Compound & Space group & Case & Theory & Computed E$_g$ [eV] & experimental value \\
\hline
Ru6Al4SiGe & C2/m & - & optB88-vdW & 0.00 & - \\
tetragonal MgPbHg$_2$Te$_4$ & #121 & on the lattice of MgCdHg2Te4 & MGGAC & 0.85 & - \\
cubic chlorine (Cl) & #217 & - & HSE06+D3 & 3.64 & - \\
rhombohedral bismuth & - & +2% biaxial strain in the (10-10) plane & HSE06 & 0.00 & unstrained Bi (R-3m): smallest direct gap = 0.01 eV (semimetal, gap at L point, approximate) \\
trigonal Si$_3$GeC$_4$ & #156 & - & r2SCAN & 2.15 & - \\
tetragonal ScFeC$_2$ & #129 & - & WC & 0.00 & - \\
trigonal Cs$_2$LiVI$_6$ & #164 & +3% uniaxial strain along [0001], other dimensions held & PBEsol & 0.00 & - \\
CoNi2 & Cmcm & - & HSE03 & 0.00 & - \\
orthorhombic tin monoxide (SnO) & #31 & +6.75% shear strain between [100] and [001] & HSE06+D3(BJ) & 2.07 & unstrained SnO (P4/nmm): band gap = 0.7 eV \\
CsCl-type IrAl & - & +2% uniaxial strain along [110] & PBEsol & 0.00 & - \\
tetragonal LiNbIrAl & #111 & +0.8% biaxial strain in the (100) plane & LDA & 0.00 & - \\
perovskite ScVO$_3$ & - & -0.5% uniaxial strain along [010] & Hartree-Fock & 14.75 & - \\
monoclinic SbGaO$_3$ & #8 & - & r²SCAN+rVV10 & 3.04 & - \\
Mg5TeSe4 & Immm & +2% biaxial strain in the (100) plane, other dimensions held & GW (G0W0@r²SCAN) & 1.89 & - \\
monoclinic HfTiS$_4$ & #12 & - & HSE06+D3(BJ) & 1.13 & - \\
C5H5N3O & P-1 & at 6 GPa & r²SCAN+D3(BJ) & 2.04 & - \\
hexagonal Hf$_3$Ta$_3$GeSi$_2$ & #189 & - & PBEsol & 0.00 & - \\
Rb2KAs & P63/mmc & +1% biaxial strain in the (0001) plane & HSE06 & 0.47 & - \\
HfNi6Ge6 & P6/mmm & +1.5% biaxial strain in the (0001) plane & PBEsol+SOC & 0.00 & - \\
tetragonal K$_2$ScH$_5$ & #123 & on the lattice of K2AlH5 & LDA & 1.32 & - \\
rhombohedral LiFeHfSnO$_6$ & #146 & on the lattice of LiFeHfTiO6 & HSE06 & 3.64 & - \\
orthorhombic Ba$_2$LaAcO$_4$I$_2$ & #38 & - & HSE06 & 4.68 & - \\
C6H14F2N2O10Sn2 & P-1 & at 2 GPa & sX-LDA & 3.48 & - \\
tetragonal UCuAs$_2$ & #129 & +1.5% biaxial strain in the (001) plane & HSE06 & 0.00 & - \\